Pt2S2Se4Ti, freestanding sheet, uniaxial strain of +2% parallel to the shortest primitive vector, no Poisson relaxation by DFT (PBEsol) (remark: doubtful) -> ionization potential (IP) 5.60 eV
Cd4Mg2Se7Zn [R3m, rhombohedral] by DFT (PBEsol) -> hole effective mass mh* harmonically averaged over directions 0.297 m₀
Li3O16Ti8 [P-4m2, tetragonal], uniaxial ε_[001] = +3%, ε⊥ = 0 by optB88-vdW -> DOS within ~0.4 eV of EF 0.296 states/eV per atom
α-quartz O2Si [P3221, trigonal], uniaxial [0001] strain of +0.75% by MACE-MPA-0 (machine-learned potential) -> E_strained − E_unstrained 0.211 meV/atom, uniaxial stress (tension positive) 0.676 GPa
Ni2O3S3Y2 [P-4m2, tetragonal] by rSCAN -> DOS within ~0.2 eV of EF 0.276 states/eV per atom
FeO3Pb2 [Immm, orthorhombic] by DFT (PBE) -> magnetization M 0.52 μ_B/atom
O3-NaO2Sc, uniaxial [0001] strain of +2.4% by DFT (PBE) -> average strain perpendicular to the loading direction -0.230 %
CuPt-type AsGa2Sb, uniaxial [0001] strain of -1.5% by DFT (LDA) (remark: doubtful) -> DOS within ~0.2 eV of EF 0.032 states/eV per atom
N2PbTi [R-3m, rhombohedral] by DFT (PBE) -> length of lattice vector a 3.196 Å, length of lattice vector c 17.98 Å, ρ 8.868 g/cc, average nearest-neighbor distance ⟨dNN⟩ 2.267 Å, minimum first-shell coordination distance d_min of Pb 2.668 Å, longest Pb bond length in the first coordination shell 2.668 Å
Ag5CuSn6 [P-3m1], -1% biaxial strain in the (0001) plane by CHGNet 0.3.0 (machine-learned potential) -> mean atomic volume 23.0 Å³/atom
As4Ga5P [R3m, rhombohedral] by DFT (PBEsol) -> mean atomic volume 22.1 Å³/atom
1T-FeCl2 [P-3m1], -2% biaxial strain in the (0001) plane by rev-vdW-DF2 -> ε⊥ (normal to the (0001) plane) 1.452 %
CaFeOS [Cmc21, orthorhombic], under 4 GPa by DFT (PBE) -> longest S bond length in the first coordination shell 2.296 Å, volumetric change -5.231 %
Al3LuO6 [R3, rhombohedral], constrained to the GaAl3O6 lattice by HSE06@PBE -> theoretical minimum direct band gap 8.015 eV
HfGe2SiO8 [Pm], +0.8% biaxial strain in the (001) plane by DFT (PBEsol) -> mean atomic volume 9.8 Å³/atom
Hg5SeTe4 [R3m, rhombohedral] by Stillinger-Weber (force field) -> lowest optical phonon frequency at Γ (imaginary shown as negative) 21.88 cm-1
FeCoPtNi [Pmm2], -0.8% uniaxial strain along [010] by vdW-DF-C09 -> mean atomic volume 12.0 Å³/atom
CrMn2O8Zn2 [Pmn21, orthorhombic] by PBE+U -> highest spin magnetic moment among all atomic sites 3.160 Bohr magnetons
CuO2Sn [P4mm, tetragonal] by DFT (r2SCAN) (remark: doubtful) -> DOS within ~0.2 eV of EF 0.286 states/eV per atom
CN3Ti8 [C222, orthorhombic], +3.6% isotropic strain within the (001) plane by DFT (r2SCAN) -> mean atomic volume 13.4 Å³/atom
GaAlN2 [P3m1], -2.4% biaxial strain in the (11-20) plane by BLYP -> direction-averaged optical dielectric constant 4.901, direction-averaged n(0) 2.214 [lab value: Al0.5Ga0.5N (alloy, P63mc): electronic permittivity 4.4 (film, in the basal plane, infrared ellipsometry)]
Ba2AlTaO6 [Fm-3m] by DFT (LDA) (remark: doubtful: it includes the strain energy of another functional's geometry) -> E_f -3.54 eV/atom
B20 CoSi by SevenNet-0 (machine-learned potential) -> lowest optical phonon frequency at Γ (imaginary shown as negative) 173.3 cm-1
HfO3Sn [R-3, rhombohedral], -3% isotropic strain within the (0001) plane by rev-vdW-DF2 -> ε⊥ (normal to the (0001) plane) 3.442 %
B2Nb [P6/mmm, hexagonal], constrained to the VB2 lattice by DFT (PBE) -> DOS within ~0.2 eV of EF 0.245 states/eV per atom, mean Fermi speed 10.20 10⁵ m/s
GaN6Sc5 [C2/m, monoclinic] by DFT (PBEsol) -> theoretical bandgap energy 0.26 eV
IrNiSi4 [R-3m, rhombohedral] by MACE-MPA-0 (machine-learned potential) -> lowest optical phonon frequency at Γ (imaginary shown as negative) 68.86 cm-1
GeNi4Si3 [Pm, monoclinic], +3% isotropic strain within the (001) plane by DFT (PBE) -> DOS within ~0.2 eV of EF 0.278 states/eV per atom, half-trace of the in-plane stress tensor (compression negative) 6.923 GPa
GeO8Sn3 [Cmmm, orthorhombic] by DFT (PBE) -> theoretical minimum direct band gap 0.987 eV
BiITe, freestanding sheet, +1.5% equibiaxial in-plane strain by DFT (PBE) -> E_strained − E_unstrained 2.588 meV/atom, mean in-plane stress (σxx + σyy)/2 (negative in compression) 0.481 N/m
ScCo2 [Fd-3m] by DFT (PBEsol) -> magnetization M 0.45 μ_B/atom
CrHfN3Nb [P3m1, trigonal] by PET-OMat-S (machine-learned potential) (remark: not the ground state) -> GH 109.8 GPa, VRH-averaged elastic modulus E 283.9 GPa, elastic tensor component C11 408.9 GPa, elastic tensor component C12 185.6 GPa, elastic tensor component C13 151.6 GPa, elastic tensor component C33 300.2 GPa